r2SCAN run on orthorhombic Ga3Al3PAs5 (No. 25), Si-on-Ga substitution (Si_Ga) (next to 3 As and 1 P), site fraction 1/6 finished: calculated largest energy gap near the Fermi level = 1.380 eV, calculated HOMO-LUMO energy gap ΔE_HL = 0.000 eV
HSE06 run on tetragonal HgZnSTe (No. 115) finished: calculated largest energy gap near the Fermi level = 0.788 eV, calculated HOMO-LUMO energy gap ΔE_HL = 0.788 eV
revPBE0 run on orthorhombic CaGe2O5 (No. 55), Si-on-O substitution (Si_O) (site 3 of 4), site fraction 1/20 finished: calculated largest energy gap near the Fermi level = 3.343 eV, calculated HOMO-LUMO energy gap ΔE_HL = 3.343 eV
HSE06 run on hexagonal CrN2 (No. 194), vanadium-on-Cr substitution, site fraction 1/18 finished: calculated largest energy gap near the Fermi level = 0.574 eV, calculated HOMO-LUMO energy gap ΔE_HL = 0.000 eV
LMBJ run on Al2AsSb (I-42d), Pb substituting for Al, 1 in 20 finished: calculated largest energy gap near the Fermi level = 1.078 eV
r2SCAN+D3(BJ)-ATM run on monoclinic Ba2CN2BrI (No. 8), neutral antisite N on the Br sublattice (N_Br), 28-atom supercell (remark: doubtful: it relaxed to a cell whose proportions differ from the given one's by over 8%) finished: calculated largest energy gap near the Fermi level = 1.770 eV, calculated HOMO-LUMO energy gap ΔE_HL = 1.770 eV
HSE06 run on orthorhombic SrY2O4 (No. 63), Ca-on-Sr substitution (Ca_Sr), site fraction 1/4 finished: calculated largest energy gap near the Fermi level = 4.710 eV, calculated HOMO-LUMO energy gap ΔE_HL = 4.710 eV [experimental value: undoped SrY2O4 (Pnma): band gap = 6.1 eV (vacuum-ultraviolet reflectance)]
HSE06 run on monoclinic Ra2CaBi2 (No. 9) finished: calculated largest energy gap near the Fermi level = 1.003 eV, calculated HOMO-LUMO energy gap ΔE_HL = 1.003 eV
r2SCAN run on monoclinic Zn3Mo2O9 (No. 11), As-on-O substitution (As_O) (site 7 of 7), site fraction 1/18 (remark: doubtful) finished: calculated largest energy gap near the Fermi level = 1.178 eV
r2SCAN run on orthorhombic NaBa2Ni3O6 (No. 69) finished: calculated largest energy gap near the Fermi level = 1.240 eV, calculated HOMO-LUMO energy gap ΔE_HL = 0.000 eV
HISS run on triclinic Mo4STe7 (No. 1), neutral Te-site vacancy (V_Te) (site 7 of 7), 24-atom supercell finished: calculated largest energy gap near the Fermi level = 0.619 eV, calculated HOMO-LUMO energy gap ΔE_HL = 0.619 eV
HSE06+D3(BJ) run on tetragonal CdZnI4 (No. 115) finished: calculated largest energy gap near the Fermi level = 3.262 eV, calculated HOMO-LUMO energy gap ΔE_HL = 3.262 eV